Q: What does PBE give for TiV2NbSi8 (Pmm2, orthorhombic) ((001) in-plane biaxial strain of +2%, no out-of-plane cell relaxation)?
A: The mean density of states in a window of roughly ±0.4 eV centred on E_F is 0.577 states/eV per atom, the energy relative to the unstrained structure is 12.89 meV per atom and the average in-plane stress (σ_xx + σ_yy)/2 (tensile > 0) is 7.110 GPa.

Task: estimate the PBEsol result for LiAgSnNi3O8 (R3m, rhombohedral) (remark: doubtful).
Answer: mean density of states in a window of roughly ±0.4 eV centred on E_F 0.421 states/eV per atom and near-E_F spin polarization 56.89 %

Task: estimate the LAK result for Ti3Mo3Al2C4 (P3m1, trigonal) (under an applied pressure of 2.5 GPa).
Answer: mean density of states in a window of roughly ±0.4 eV centred on E_F 0.394 states/eV per atom

Task: estimate the PBEsol result for γ-Ag5Zn8 (remark: doubtful).
Answer: mean density of states in a window of roughly ±0.4 eV centred on E_F 0.197 states/eV per atom

Task: estimate the LDA result for Nb5N6 (P63/mcm, hexagonal).
Answer: mean density of states in a window of roughly ±0.4 eV centred on E_F 0.283 states/eV per atom

Q: What does r²SCAN give for HfTiMo2Si8 (Pm, monoclinic)?
A: The mean density of states in a window of roughly ±0.4 eV centred on E_F is 0.371 states/eV per atom.

Q: What does PBE give for Cr2WHfN4 (P3m1, trigonal) ((0001) in-plane biaxial strain of -3%, no out-of-plane cell relaxation) (remark: doubtful)?
A: The mean density of states in a window of roughly ±0.4 eV centred on E_F is 0.472 states/eV per atom.

Q: What does PBE give for Mn2AlB2 MAB phase (Cmmm) (spins ferromagnetic)?
A: The mean density of states in a window of roughly ±0.4 eV centred on E_F is 0.575 states/eV per atom, the near-E_F spin polarization is 21.56 % and the largest local magnetic moment (spin contribution) is 0.413 μB.
In experiments on Mn2AlB2 (Cmmm), the ordered moment is 0.71 μB (for Mn, 1.6 K, neutron powder diffraction).

Task: estimate the r²SCAN result for Ta3IrO8 (P2/m, monoclinic) (remark: doubtful).
Answer: mean density of states in a window of roughly ±0.4 eV centred on E_F 0.294 states/eV per atom

Task: estimate the r²SCAN result for TiVSi (R3m, rhombohedral).
Answer: mean density of states in a window of roughly ±0.4 eV centred on E_F 0.838 states/eV per atom

Q: What does vdW-DF-cx give for TiHf2NbO8 (P2) (-0.75% uniaxial strain along [010]) (remark: doubtful: the average over energy may be far from the value at the Fermi level itself, and can even change the other way)?
A: The mean density of states in a window of roughly ±0.4 eV centred on E_F is 0.332 states/eV per atom and the near-E_F spin polarization is 50.23 %.

Task: estimate the PBE result for CdNiS2 (Fd-3m, cubic).
Answer: mean density of states in a window of roughly ±0.4 eV centred on E_F 0.625 states/eV per atom

Task: estimate the r²SCAN result for CuAl5 (Pmmn, orthorhombic) (under an applied pressure of 1.5 GPa).
Answer: mean density of states in a window of roughly ±0.4 eV centred on E_F 0.366 states/eV per atom

Q: What does PBEsol give for SnSi3 (P3m1, trigonal) (applied [11-20]–[0001] shear of +4.5%)?
A: The mean density of states in a window of roughly ±0.4 eV centred on E_F is 0.185 states/eV per atom, the energy relative to the unstrained structure is 4.877 meV per atom and the shear stress component is 1.480 GPa.

Task: estimate the r²SCAN result for Hf5Zr5Pt6 (Amm2, orthorhombic) (biaxial ε_∥ = +1%, (001) plane).
Answer: mean density of states in a window of roughly ±0.4 eV centred on E_F 0.835 states/eV per atom, energy relative to the unstrained structure 3.160 meV per atom and average in-plane stress (σ_xx + σ_yy)/2 (tensile > 0) 2.502 GPa

Task: estimate the RPBE result for Ti3Mo5CN7 (Cm, monoclinic).
Answer: mean density of states in a window of roughly ±0.4 eV centred on E_F 0.406 states/eV per atom

Task: estimate the r²SCAN+D3(BJ) result for W3TaSe3Te5 (Pm, monoclinic).
Answer: mean density of states in a window of roughly ±0.4 eV centred on E_F 0.289 states/eV per atom

Q: What does PBEsol give for ZrWSn2S8 (C2/m, monoclinic) (applied [010]–[001] shear of +1.12%)?
A: The mean density of states in a window of roughly ±0.4 eV centred on E_F is 0.384 states/eV per atom.

Q: What does r²SCAN give for Ag3CuIn8 (C222, orthorhombic) (-2.4% [100] uniaxial strain, lateral dimensions fixed)?
A: The mean density of states in a window of roughly ±0.4 eV centred on E_F is 0.337 states/eV per atom and the longitudinal stress in uniaxial tension (+) or compression (−) is -2.196 GPa.

Q: What does BLYP give for CoAg2Al3 (P3m1, trigonal) (collinear AFM, moments changing sign from one (10-10) plane to the next)?
A: The mean density of states in a window of roughly ±0.4 eV centred on E_F is 0.582 states/eV per atom and the largest local magnetic moment (spin contribution) is 0.001 μB.

Q: What does r²SCAN+rVV10 give for Pt4S2Se3Te3 (P3m1, trigonal)?
A: The mean density of states in a window of roughly ±0.4 eV centred on E_F is 0.281 states/eV per atom.

Q: What does LDA give for Hf2Zr2Se5Te3 (Pm, monoclinic) (biaxial ε_∥ = +2.4%, (100) plane)?
A: The mean density of states in a window of roughly ±0.4 eV centred on E_F is 0.220 states/eV per atom.

Task: estimate the PBE+U result for InCuO (C2/c, monoclinic) (under an applied pressure of 8 GPa).
Answer: mean density of states in a window of roughly ±0.4 eV centred on E_F 0.171 states/eV per atom

Q: What does PW91 give for Mo3Sb7 (Im-3m, cubic) (under an applied pressure of 3 GPa) (remark: doubtful)?
A: The mean density of states in a window of roughly ±0.4 eV centred on E_F is 0.720 states/eV per atom.